First-principles data

C2 Cu1 F6 O6 S2 (space group P-1) | r²SCAN+D3(BJ) | a 4.728 Å | b 4.870 Å | c 10.52 Å | crystallographic density D_x 2.884 g/cm3 | mean distance to the closest neighbouring atom 1.427 Å [experimental value: a = 4.99 Å (synchrotron X-ray powder diffraction, on the paper's own axes)]
AlB2-type PuB2, +3% uniaxial strain parallel to [0001] | DFT-LDA (remark: not the ground state) | volume 11 Å³/atom [experimental value: unstrained PuB2 (P6/mmm): volume = 11.57 Å³/atom (diffraction)]